PBE predicts that lanthanum ruthenium phosphide (LaRu$_2$P$_2$) (I4/mmm, No. 139) has a cell parameter a of 4.050 Å, a cell length c of 10.88 Å, a volumetric mass density of 7.504 g cm⁻³, a mean nearest-neighbor separation of 2.522 Å and a shortest interatomic distance of 2.338 Å. When LaRu2P2 (I4/mmm) is measured, a = 4.025, c = 10.662 Å (ThCr2Si2-type tetragonal, powder X-ray diffraction).
PBE predicts that BaTi$_2$As$_2$O (P4/mmm, No. 123) has a cell parameter a of 4.060 Å and a cell length c of 7.397 Å. As measured, BaTi2As2O (P4/mmm) has a = 4.046, c = 7.272 Å (powder).
PBE predicts that tantalum germanide (Ta$_5$Ge$_3$) (Fmmm, No. 69) has a cell parameter a of 9.426 Å, a b of 9.426 Å and a cell length c of 12.10 Å.
PBE predicts that MgZnO2 (P4/mmm) has a cell parameter a of 3.039 Å, a cell length c of 4.289 Å, a volumetric mass density of 5.100 g cm⁻³, a mean nearest-neighbor separation of 2.144 Å and a shortest interatomic distance of 2.144 Å.